* TlKSb₂Te₄ [No. 166]: HSE computed minimum direct band gap 0.79 eV
* BeLiSi₂P [No. 156]: HSE computed band gap 0.00 eV
* ordered Hf₀.₅Ti₀.₅S₂ [No. 164]: HSE computed minimum direct band gap 1.37 eV
* CuIn [P6/mmm]: r²SCAN ρ 8.07 g/cm^3, decomposition energy (negative if stable) -2 meV/atom, atomisation energy per atom 3.21 eV/atom, N(E_F) 0.32 per eV per atom
* WTe₂ [No. 160]: HSE06+D3 E_form -0.12 eV/atom [experiment: WTe2 (Pmn21): formation enthalpy = -38 kJ/mol (single crystal, 298.15 K, fluorine combustion calorimetry)]
* CuCl [No. 164]: r²SCAN E_form -0.52 eV/atom [experiment: CuCl (F-43m): formation enthalpy = -137.2 kJ/mol]
* CsPbBrF2 [P4mm]: r²SCAN net magnetic moment μ 0.00 μ_B/atom
* KPF₆ [No. 148]: r²SCAN+rVV10 volume per atom 12.4 Å³/atom [experiment: KPF6 (Pa-3): volume = 14.32 Å³/atom (diffraction)]